DFT results

ordered KCaP0.5As0.5 (P4mm) | DFT-r2SCAN | ΔH_f -1.00 eV per atom
ScInSb2S6 (R3m), +1.5% biaxial strain in the (0001) plane | PBE0 | theoretical minimum direct band gap 1.770 eV
Sr2MnO3 (Immm) | SevenNet-0 (machine-learned potential) | B_0 76 GPa
BeCN2 (I-42d), at 6 GPa | DFT-PBEsol | theoretical band-gap energy 4.11 eV
Co2ZnSn (Fm-3m), +2.4% biaxial strain in the (110) plane, other dimensions held | PET-OMat-S (machine-learned potential) | energy relative to the unstrained structure 14.72 meV per atom | ⟨σ_∥⟩ (tension positive) 6.756 GPa
Nb2MoCo (P4/mmm) | TASK | average DOS within approximately ±0.2 eV of the Fermi level 0.591 states/eV per atom | average Fermi velocity 4.105 10⁵ m/s | spin polarization around the Fermi energy 39.17 % | maximum local spin moment 1.760 Bohr magnetons
rhombohedral BiFeO3 (R3c) | SCAN+rVV10 | atomic volume 12.2 A^3/atom; vs experiment: volume = 12.46 Å³/atom (298 K, diffraction)
ZnGa2SeSTe2 (P1) | DFT-r2SCAN | CBM effective mass 0.17 mₑ
TiSi2-type RuAl2, +1% biaxial strain in the (100) plane, other dimensions held | DFT-PBEsol | lowest zone-center optical phonon frequency (negative if imaginary) 130.3 1/cm
Hg4Se3S (Amm2), at 2 GPa | Stillinger-Weber (force field) | lowest zone-center optical phonon frequency (negative if imaginary) 11.50 1/cm
Y2SH4 (R-3m) | HSEsol | lowest zone-center optical phonon frequency (negative if imaginary) 118.8 1/cm
Lu2Si2Se7 (C2/m) | DFT-PBEsol (remark: without LO-TO splitting) | highest Γ-point phonon frequency 420 1/cm
AlB2-type TaB2 (P6/mmm) | DFT-PBEsol | lowest zone-center optical phonon frequency (negative if imaginary) 414.3 1/cm
CuAsSe (P-3m1) | PET-MAD-S 1.6 (machine-learned potential) | second-order elastic constant C44 18.90 GPa | ν_H 0.352 | v_L (polycrystal) 4.177 km/s | transverse elastic wave velocity in the polycrystal 1.997 km/s | Debye temperature (elastic) 239.7 K
BeHgZn2S4 (R3m), -1.5% uniaxial strain along [1-100] | DFT (LDA) | theoretical minimum direct band gap 0.789 eV
Mo2CrS2Se4 (P3m1) | r2SCAN+rVV10 (remark: not the ground state; doubtful) | lattice parameter along the a axis 3.224 Å | unit-cell edge length c 19.71 Å | D_calc 5.838 g/cm³ | average nearest-neighbour interatomic distance 2.453 Å